At the GGA-PBEsol level, tetragonal Al4Ir5Mo2Ru (I4/mmm, no. 139) (remark: doubtful) shows an energy of mixing from MoIr3Al2 and MoRu3Al2 in the P4/mmm structure of -15.65 meV/atom.
According to r2SCAN-L, TiTaNiAu (P4mm) has a volume of 15.6 Å³/atom.
At the GGA-PBEsol level, delta-YH2 (Fm-3m) shows an energy of formation of -0.79 eV/atom. As measured, YH2 (Fm-3m) has a formation enthalpy of -219.6 kJ/mol (quoted from Khatamian and Manchester's Y-H assessment).
At the MACE-MPA-0 (machine-learned potential) level, Ti7TaC4 (R3m) shows a volume of 13.3 Å³/atom.
According to MACE-MPA-0 (machine-learned potential), tetragonal Ga2SSi (I-42d, no. 122) has a volume of 21.9 Å³/atom.
According to r²SCAN, zinc-blende GeC (F-43m) has a density of 5.899 g/cm³, a mean distance to the nearest neighbour of 1.978 Å, a mean distance from Ge to its 4 nearest neighbours of 1.978 Å and a mean distance from C to its 4 nearest neighbours of 1.978 Å.
According to GGA-PBEsol, rhombohedral Ag2AlLa (R-3m, no. 166) has a volume of 22.0 Å³/atom.
At the r²SCAN level, cubic CGe3Ta (Pm-3m, no. 221) shows a density of states within about 0.4 eV of the Fermi level of 0.695 states/eV per atom and a highest zone-centre vibration of the computed cell of 356.5 cm⁻¹.
According to SCAN+rVV10, orthorhombic HgSeSn (Cmme, no. 67) has an energy of formation of -0.24 eV/atom.
At the r²SCAN level, MgAl2SnO6 (R3) (+0.5% biaxial strain in the (0001) plane) shows a lattice constant a of 5.036 Å, a lattice constant c of 13.36 Å, a density of 4.975 g/cm³, a mean distance to the nearest neighbour of 1.907 Å, a shortest distance from Mg to its first shell of neighbours of 2.042 Å and a longest distance from Mg to its first shell of neighbours of 2.148 Å.
According to GGA-PBEsol, tetragonal BiO4Ta (I4_1/amd, no. 141) (remark: without LO-TO splitting) has a top optical phonon of 890 cm-1.
According to r²SCAN, hexagonal CoGeTi (P-62m, no. 189) (-3.6% [11-20] uniaxial strain) (remark: without LO-TO splitting) has a top optical phonon of 330 cm-1.
According to revPBE0, beta-HgS (F-43m, no. 216) has a computed smallest direct gap of 1.142 eV. Measurements on HgS (F-43m) find an optical gap of 0.54 eV (film, absorption edge from transmission and reflection).
At the r²SCAN level, tetragonal AsLuO8PY (I-4m2, no. 119) shows a mean electron mass of 0.56 m_e.
According to r²SCAN, tetragonal Al5As2Sb3 (I-4m2, no. 119) has a mean electron mass of 0.39 m_e.
According to PET-MAD-S 1.6 (machine-learned potential), tetragonal In5P2Sb3 (I-4m2, no. 119) has an energy of formation of -0.24 eV/atom.
According to HSE, monoclinic Cu2InO16ScW4 (C2, no. 5) has a computed band gap of 2.26 eV.
At the PET-OMAD-S (machine-learned potential) level, rhombohedral Ga3In5Sb8 (R3m, no. 160) shows a bulk modulus of 44 GPa.
According to PET-MAD-S 1.6 (machine-learned potential), Sc3InS (Pm-3m) has a longitudinal speed of sound in a polycrystal of 5.730 km/s, a transverse speed of sound in a polycrystal of 3.153 km/s and an elastic Debye temperature of 370.1 K.
At the r²SCAN level, L10 MnPd shows a volume of 14.9 Å³/atom. In the lab, it shows a volume of 14.84 Å³/atom (diffraction).
According to r²SCAN, tetragonal Al2Co3V (P4/mmm, no. 123) (in the unit cell of VCo3Ga2) has a lowest optical phonon at the zone centre (negative if imaginary) of 136.6 cm⁻¹.
According to DFT-LDA, tetragonal CuNbNiTa (P4mm, no. 99) has a density of states within about 0.2 eV of the Fermi level of 0.613 states/eV per atom and a mean Fermi velocity of 3.278 10⁵ m/s.
At the BLYP level, tetragonal KRb3S2 (P-4m2, no. 115) (remark: doubtful) shows a hole mass (harmonic mean over directions) of 2.964 m_e.
According to GGA-PBEsol, tetragonal AlCuPt2 (I4/mmm, no. 139) has an elastic Debye temperature of 331.4 K.
According to GGA-PBEsol, NdInOSe2 (P4/nmm) (at 3 GPa) has a change in volume of -4.483 %.
At the N12 level, TaW2B6 (R-3m) (remark: doubtful: the cell and its end members may not have kept one structure) shows an energy of mixing from TaB2 and WB2 in the P6/mmm structure of -7.124 meV/atom.
According to HSE, tetragonal ScZnZr2 (I-4m2, no. 119) has a computed band gap of 0.00 eV.
According to GGA-PBEsol, monoclinic AlAsIn3Sb3 (Pm, no. 6) has an energy of formation of -0.10 eV/atom.
According to GGA-PBEsol, ZnGeO3 (C2/m) has an energy of formation of -1.60 eV/atom.
According to HISS, orthorhombic CoMo4Nb (Cmm2, no. 35) (under biaxial strain of +2.4% in the (001) plane) has a computed band gap of 0.00 eV.
According to GGA-PBEsol, SiN2 (Pa-3) (remark: without LO-TO splitting) has a top optical phonon of 1023 cm-1.
At the HSE level, W3Fe (Fm-3m) (remark: not the ground state) shows a bulk modulus of 262 GPa.